Task: estimate the GGA-PBEsol result for Gd2La2O3N (Pm).
Answer: volume 15.5 A^3/atom

Q: What does GGA-PBEsol give for ordered Ga1.5Al0.5NP (Amm2)?
A: The volume is 15.2 A^3/atom.

Q: What does HSE give for tetragonal BaO2 (I4/mmm)?
A: The volume is 16.5 A^3/atom.
As measured, it has a volume of 16.52 Å³/atom (diffraction).

Q: What does rVV10 give for Sc3Br2ClI6 (Cm)?
A: The volume is 40.9 A^3/atom.

Q: What does mBEEF give for La4S2TeSeH4 (C2/m) (+0.8% biaxial strain in the (001) plane)?
A: The volume is 20.0 A^3/atom.

Task: estimate the MACE-MPA-0 (machine-learned potential) result for Pb2Sn2S3Se (R-3m) (-3% uniaxial strain along [0001]).
Answer: volume 26.6 A^3/atom

Q: What does AM05 give for Ag4SnBi (P4/mmm)?
A: The volume is 20.1 A^3/atom.

Task: estimate the PET-MAD-S 1.6 (machine-learned potential) result for Ca2MgO3 (Immm) (at 1.5 GPa).
Answer: volume 12.2 A^3/atom

Q: What does HSE give for NbPdPt (I4mm)?
A: The volume is 15.9 A^3/atom.

Q: What does r²SCAN give for LiZrPdAl (F-43m)?
A: The volume is 15.9 A^3/atom.

Q: What does MS-PBEl give for L12 Ni3Ge ((111) plane strained biaxially by -1.5%)?
A: The volume is 10.8 A^3/atom.

Task: estimate the r²SCAN result for YZrSb (P4/nmm).
Answer: volume 25.5 A^3/atom

Q: What does LDA give for thortveitite-type Zn2P2O7?
A: The volume is 10.5 A^3/atom.
Experiment gives Zn2P2O7 (C2/c) a volume of 11.02 Å³/atom (350 K, diffraction).

Q: What does GGA-PBEsol give for Cu2ZnIn2Se3S2 (Cm)?
A: The volume is 22.3 A^3/atom.

Task: estimate the r²SCAN result for stannite-type Cu2ZnGeTe4 (uniaxial strain ∥ [110]: -3%).
Answer: volume 26.8 A^3/atom

Task: estimate the PET-OMat-S+D3(BJ) (machine-learned potential) result for NaCl-type CaTe (at 1.5 GPa).
Answer: volume 30.1 A^3/atom
Measurements on CaTe (Fm-3m) at ambient pressure find a volume of 31.93 Å³/atom (diffraction).

Q: What does HSE give for V3W2Al (P4/mmm)?
A: The volume is 14.3 A^3/atom.

Q: What does GGA-PBEsol give for V5Ir (Cmmm)?
A: The volume is 13.0 A^3/atom.

Task: estimate the MS2 result for Hf2N2S (P-3m1).
Answer: volume 14.0 A^3/atom

Q: What does LDA give for PbSnTe2 (R-3m)?
A: The volume is 31.3 A^3/atom.

Task: estimate the r²SCAN result for Pd3PtGe (Pm).
Answer: volume 15.9 A^3/atom

Task: estimate the MS-B86bl result for K2PdO2 (Cmc2_1).
Answer: volume 17.6 A^3/atom

Q: What does r²SCAN give for AgCuScAlS4 (I-4)?
A: The volume is 20.9 A^3/atom.

Task: estimate the PET-OMAD-S (machine-learned potential) result for ordered AgIn0.5Ga0.5S0.5Se1.5 (P1).
Answer: volume 24.8 A^3/atom

Task: estimate the mBEEF result for Mn2B (I4/mcm).
Answer: volume 8.4 A^3/atom
When it is measured, the volume is 9.29 Å³/atom (diffraction).

Q: What does LDA give for AgCuIn2Se2S2 (P1)?
A: The volume is 23.4 A^3/atom.

Q: What does PET-OMAD-S (machine-learned potential) give for Ta2Hf5 (I4/mmm)?
A: The volume is 20.5 A^3/atom.

Task: estimate the mBEEF result for MoMgZn2 (P4/mmm).
Answer: volume 15.5 A^3/atom

Task: estimate the LDA result for HgMg3Te4 (Amm2).
Answer: volume 32.5 A^3/atom

Q: What does HSE give for ordered MgS0.5Te0.5 (P3m1)?
A: The volume is 27.7 A^3/atom.

Task: estimate the GAM result for NiPtCu8 (P4/m) ((001) plane strained biaxially by +1.6%).
Answer: volume 12.9 A^3/atom

Task: estimate the GFN1-xTB (tight binding) result for B5N2P2As (I-4m2) (uniaxial strain ∥ [001]: -1%).
Answer: volume 9.7 A^3/atom